{"compound": "EuFe2P2", "space_group": "I4/mmm", "system": "(101) surface, 10.6 Å film", "method": "PBEsol", "theoretical electronic band gap [eV]": 0.0, "measured": "bulk EuFe2P2 (I4/mmm): band gap = 0 eV (metallic, no gap)"}
{"compound": "TiMo2S6", "space_group": "Cm", "system": "nanosheet, 2-layer", "method": "HISS", "theoretical electronic band gap [eV]": 0.6}
{"compound": "Tl2SeSO4F2", "space_group": "Pm", "method": "PBEsol", "theoretical electronic band gap [eV]": 2.6}
{"compound": "Cu2InAlTe4", "space_group": "I-42m", "system": "(100)-oriented surface, film thickness 6.1 Å", "method": "optPBE-vdW", "theoretical electronic band gap [eV]": 1.0}
{"compound": "Ti4Ni3PtGe4", "space_group": "P-43m", "method": "HSE06", "theoretical electronic band gap [eV]": 0.5}
{"compound": "RbIO3 (rubidium iodate)", "space_group": "Pmn2_1", "method": "r2SCAN", "theoretical electronic band gap [eV]": 3.1, "measured": "RbIO3 (R3m): optical gap = 4.0 eV (at an unstated temperature)"}
{"compound": "TiIrZnGa", "space_group": "F-43m", "system": "(110) surface, 6.5 Å film", "method": "HSE06", "theoretical electronic band gap [eV]": 0.0}
{"compound": "Rb3Na2AuSb2", "space_group": "R-3m", "system": "(11-20)-oriented surface, film thickness 11.5 Å", "method": "HISS", "theoretical electronic band gap [eV]": 1.0}